| Formula | Symmetry | System | Functional | Remark | Result | lab value |
|---|---|---|---|---|---|---|
| anti-K2NiF4-type Ca4P2O | - | without spin polarization | r2SCAN | - | atomic volume 21.6 Å³ per atom | - |
| Li2ZnSnS4 | Pc | - | r2SCAN | - | calculated VBM–CBM gap 2.72 eV | band gap = 2.87 eV (powder, diffuse reflectance) |
| Re4As5S4 | F-43m | - | r2SCAN+rVV10 | - | modulus of rigidity 61 GPa; tensile modulus 155 GPa | - |
| In2MgS4 | P4122 | - | r2SCAN+rVV10 | - | atomic volume 22.0 Å³ per atom | In2MgS4 (Fd-3m): volume = 21.80 Å³/atom (diffraction) |
| (001)-oriented In2Cu2SeS3 surface | C2 | - | r2SCAN | - | surface energy 0.50 J m⁻² | - |
| La2Au | Pnma | (210) surface | r2SCAN | - | surface energy 0.87 J m⁻² | - |
| Ti8C2N3 | C2/m | - | r2SCAN | - | density ρ 4.84 g/cm3; decomposition energy ΔEd (compound minus competing phases) 30 meV per atom; cohesive energy 6.48 eV per atom; DOS at EF 0.51 per eV per atom | - |
| Sn3La2 | P-1 | - | r2SCAN | - | specific surface energy of the easiest face in its most favourable termination 0.72 J m⁻² | - |
| SnBiO2Br | I4mm | - | r2SCAN+rVV10 | - | density ρ 7.36 g/cm3; cohesive energy 3.98 eV per atom | - |
| (221)-oriented L12 Al3Ti surface | - | - | r2SCAN+rVV10 | - | surface energy 1.56 J m⁻² | - |
| MgZrO3 | R-3 | - | HSE06 | - | calculated minimum direct band gap 6.34 eV; calculated band gap including spin-orbit coupling 6.31 eV; density ρ 4.70 g/cm3; decomposition energy ΔEd (compound minus competing phases) 65 meV per atom | - |
| MnLiI3 | C2/m | - | r2SCAN+U+rVV10 | - | modulus of rigidity 6 GPa; tensile modulus 15 GPa | - |
| MnFeCo2 | Fm-3m | (110) surface, slab: large | RPBE | - | RPBE adsorption energy of O -0.644 eV | - |
| (100)-oriented Ti3P-type Ta3Si surface | - | - | r2SCAN+rVV10 | - | surface energy 3.25 J m⁻² | - |
| GaFe3Si2 | P6/mmm | - | PBEsol | - | atomic volume 13.0 Å³ per atom | - |
| Cs8Au8CrI15Br8 | P1 | - | r2SCAN+rVV10 | the magnetic order is undecided | magnetic moment 0.11 μB/atom | - |
| Y3NTe3 | P21/c | - | HSE06 | - | calculated minimum direct band gap 1.88 eV; calculated band gap including spin-orbit coupling 1.65 eV | - |
| Sc31YSr16O64 | Cm | - | r2SCAN | - | magnetic moment 0.00 μB/atom | - |
| ordered Cd0.8Zn0.2Te | I-4 | - | HSE06 | - | calculated VBM–CBM gap 1.61 eV | Cd0.8Zn0.2Te (alloy, F-43m): optical gap = 1.57 eV (300 K, transmission cut-on energy, optical transmission) |
| Nb3CoS6 | P6322 | - | r2SCAN | - | bulk modulus K 86 GPa | - |
| ZrPbO4 | I41/a | - | r2SCAN | - | degree of elongation of the equilibrium particle shape 1; ECS flatness 1.3; largest {hkl} Wulff area fraction 40 %; weighted surface energy of the Wulff shape 1.071 J m⁻²; E_form (5 nm NP) -2.200 eV per atom; equilibrium crystal shape (ECS) sphericity Ψ 0.92 | - |
| Ga5Y3O12 garnet | - | Mg interstitial (Mg_{i}) | r2SCAN, against HSE06's band edges | - | ionization energy of the deepest defect level, measured from the nearer band edge 1.24 eV | - |
| (210)-oriented NiTaSi surface | Pnma | - | the study of adsorption in HSE06 (starting from r2SCAN's structures) | - | energy of hydrogen adsorption with the Heyd–Scuseria–Ernzerhof (HSE06) functional -0.909 eV | - |
| CoLa3Ge3 | C2/m | - | PBEsol | - | bulk modulus K 68 GPa | - |